First-principles data

At the LAK level, In3AlP3As (Aem2) (remark: doubtful: it includes the strain energy of another functional's geometry) shows a formation energy from the elements of -0.5 eV atom⁻¹.
At the r2SCAN meta-GGA level, the (010) surface plane of lautite (CuAsS) (slab thickness = 5.6 Å) shows an IP of 5.0 eV.
According to GGA-PBE, substitutional Fe on the Co site (site 1 of 2) in La₂Co₃ (Cmce) (16.7% Fe-doped) has a density of states N(E) averaged over approximately EF ± 0.4 eV of 1.067 states/eV per atom, an electron spin polarization in an energy window around EF of -31.40 %, a M_tot per cell of 4.28 μB and a largest local spin magnetic moment μ_spin of 1.810 μB.
According to GGA-PBEsol, CdZnS2 (P3m1) has a formation energy from the elements of -0.7 eV atom⁻¹.
In the lab, YNbO4 (monoclinic fergusonite, C2/c) shows a band gap of 4.56 eV (powder, 300 K, diffuse reflectance). At the GGA-PBEsol level, YNbO₄ (P2/c) shows a computed lowest direct bandgap of 3.715 eV.
According to GGA-PBEsol, a (112̄0) slab of TiN (thickness ~7 Å, Mo replacing the outermost Ti atoms) has a computed Eg of 0.0 eV.
According to DFT-LDA, MnCoP(010) (Pnma) (slab thickness = 6.8 Å) has a net magnetic moment μ of 0.9 Bohr magnetons per atom.
According to DFT-LDA, InGa4As5 (R3m) has a computed HOMO-LUMO gap of 0.000 eV.
At the PET-MAD-S 1.6 (machine-learned potential) level, the (100) surface plane of bridgmanite (MgSiO₃) (Pnma) (slab thickness = 7.4 Å) shows a surface energy γ of 1.6 J/m².
At the DFT-LDA level, Al₂AsSb(112̄0) (R3m) (slab thickness = 4.2 Å) shows an IP of 5.4 eV.
According to GGA-PBEsol, Hf2Zr2SiGe3O16 (P-4m2) has a volumetric mass density of 6.310 g/cm3, an average nearest-neighbor distance of 1.784 Å, an a-axis lattice constant of 6.657 Å, a lattice parameter c of 6.183 Å, an average nearest-neighbor distance around Si (CN = 4) of 1.645 Å and an average nearest-neighbor distance around Ge (CN = 4) of 1.745 Å.
According to MACE-MPA-0 (machine-learned potential), a neutral Si-site vacancy in SiSn (F4̄3m) (32-atom cell, Si-rich growth conditions) has a formation energy of 0.9 eV.
According to GGA-PBEsol, YAuZn₄(112̄0) (P6/mmm) (slab thickness = 4.4 Å) (remark: doubtful: it includes the strain energy of another functional's geometry) has a surface energy γ of 1.6 J/m².
According to PBE+D4, an atomically thin sheet of InGaS₂ (remark: doubtful) has an IP of 6.5 eV.
According to r2SCAN meta-GGA, a neutral Li interstitial in Na2CrO4 (Cmcm) (28-atom cell) has a M_tot per cell of 1 μB and a largest local spin magnetic moment μ_spin of 0.623 μB.
At the GGA-PBE level, a sheet of HfSn2S5Se (remark: doubtful) shows an IP of 6.3 eV.
At the GGA-PBEsol level, substitutional N on the O site (next to 1 Ge and 2 Si) in GeSiO₄ (Pmn2₁) (6.25% N-doped) shows a M_tot per cell of 1 μB and a largest local spin magnetic moment μ_spin of 0.553 μB.
According to GGA-PBEsol, Hf₄ZrC₅(100) (C2/m) (slab thickness = 9.4 Å) has an E_vac − EF of 3.8 eV.
According to r2SCAN meta-GGA, GeSnO₄ (P2₁/c) has a cell volume per atom of 11 Å3/atom.
At the r2SCAN meta-GGA level, Al₂InGaTe₃Se(010) (Immm) (slab thickness = 5.8 Å) shows an average nearest-neighbor distance of 2.790 Å, a separation of the film's two opposite outermost atomic planes of 3.564 Å and a separation of the closest pair of atoms of 2.641 Å.
At the GGA-PBE level, ZnSiN₂ (R3m) (remark: doubtful: it includes the strain energy of another functional's geometry) shows a formation energy from the elements of -0.5 eV atom⁻¹.
At the HSE06 hybrid DFT level, BaTe₃ (P4̄2₁m) shows a computed Eg of 1.2 eV.
According to PBE0@PBE, an atomically thin sheet of Sb₂Cl₃I₃ (P31m) (layer count 2) has a computed lowest direct bandgap of 3.314 eV.
At the GGA-PBE level, Au shows a density of states N(E) averaged over approximately EF ± 0.2 eV of 0.234 states/eV per atom and a ⟨vF⟩ of 16.62 10⁵ m/s.
At the MACE-MPA-0+D3(BJ) (machine-learned potential) level, Zn₆SeTe₅ (P3m1) shows an elastic stiffness coefficient c44 of 15.89 GPa and a Poisson's ratio (Voigt–Reuss–Hill average) of 0.332.
According to GGA-PBEsol, Cs₂SeBr₆ (Fm3̄m) has a formation energy from the elements of -1.1 eV atom⁻¹.
Experiment gives TiO2 (P42/mnm) a volume of 10.39 Å³/atom (diffraction). According to rigid-ion Morse (force field), pyrite TiO₂ has a cell volume per atom of 10 Å3/atom.
According to PW91, MgNi₂O₃(101̄0) (P3̄m1) (slab thickness = 10.3 Å) has an E_vac − EF of 4.4 eV.
According to GGA-PBE, the (101) surface of SrCo2As2 (I4/mmm) (7.4 Å film) has an average nearest-neighbor distance of 2.454 Å, a separation of the film's two opposite outermost atomic planes of 6.365 Å and a separation of the closest pair of atoms of 2.240 Å.
At the DFT-LDA level, Ni8Al4Bi3Sb (Cm) shows a formation energy from the elements of -0.3 eV atom⁻¹.
At the DFT-LDA level, rocksalt ScN(110) (Fm3̄m) (slab thickness = 6.3 Å) (remark: doubtful: it includes the strain energy of another functional's geometry) shows a surface energy γ of 2.9 J/m².
According to GGA-PBEsol, SnSi2Ge3 (P3m1) has an incompressibility of 69 GPa.